Calculated properties

Within r2SCAN, Mn4N3 (P4/mmm, #123) is found to have a formation energy of -0.57 eV/atom.

HfO8Sr6 (Fm-3m, #225) was studied in r²SCAN0, where its static dielectric constant ε_0 equals 12.2.

Within r²SCAN+rVV10, AgIn5Se8 (P-42m, #111) is found to have a volume of 28.2 Å³ per atom. Experimentally, AgIn5Se8 (P-42m) has a volume of 27.86 Å³/atom (diffraction).

Within r2SCAN, AlVZr (I4/mmm, #139) is found to have a net magnetization of 0.00 μ_B/atom.

Within r²SCAN+rVV10, Ga2BiP (I-42d) is found to have a volume of 25.0 Å³ per atom.

Within HSE06, Rb3S3Sb (P2_13, #198) is found to have a calculated E_gap of 3.55 eV.

Mg4ZnO5 (C2/m) was studied in the study of doping limits (r²SCAN, against HSE06's band edges), where its n-type doping limit below the conduction band minimum equals 1.34 eV, its p-type pinning energy relative to the VBM equals 0.35 eV and its lesser of the p-type doping limit above E_V and the n-type doping limit below E_C equals 0.35 eV.

Within r²SCAN+rVV10, Y2MgSe4 (Fd-3m) is found to have a volume of 27.8 Å³ per atom.

AuY (Cmcm, #63) was studied in r²SCAN+rVV10, where its net magnetization equals 0.00 μ_B/atom.

Within a hydrogen-like model (on r²SCAN's band mass), a Zn(In) center in Al3As4In (P-43m, #215) (remark: a hydrogen-like estimate) is found to have an acceptor CTL w.r.t. VBM of 0.09 eV and a depth of the defect's deepest level from the nearer band edge of 0.09 eV.

Ag2CdSe2SnTe2 (Fmm2, #42) was studied in r²SCAN+rVV10, where its formation energy equals -0.29 eV/atom.

Co3Fe2Ga (P-3m1, #164) was studied in r2SCAN, where its mass density equals 8.68 g/cc, its energy relative to competing phases equals -5 meV atom⁻¹, its cohesion energy equals 4.64 eV/atom and its total density of states (TDOS) at E_F equals 0.19 per eV per atom.

AgAl5O8 (F-43m, #216) was studied in r²SCAN+rVV10, where its calculated min. direct gap equals 1.97 eV.

The (112) surface of La3Pt4In7 (C2/m) was studied in r2SCAN (remark: on (112), O next to In and La, H to Pt), where its r2SCAN dissociative adsorption energy of H2O (adjacent fragments) equals -1.58 eV.

Within r2SCAN, InNb3O9 (P2_1, #4) is found to have a r2SCAN electronic dielectric constant of 5.41.

CdGe2Sb4Zn (I-4, #82) was studied in HSE06, where its calculated min. direct gap equals 0.25 eV and its calculated band-gap energy (incl. SOC) equals 0.00 eV.